Calculated properties

When Co3RuSi8 in Cmmm (at 5 GPa) is calculated with DFT-PBEsol, the mean density of states in a window of roughly ±0.4 eV centred on E_F is 0.398 states/eV per atom.
When CGaMn3 (Pm-3m) is measured, the ordered moment is 1.54 μB (powder, for Mn, 150 K, neutron diffraction). We ran DFT (r2SCAN) on antiperovskite CGaMn3 (ferromagnetic order) and found that its mean density of states in a window of roughly ±0.4 eV centred on E_F is 0.689 states/eV per atom, its spin polarization around the Fermi energy is -13.44 % and its largest on-site spin moment is 2.815 μB.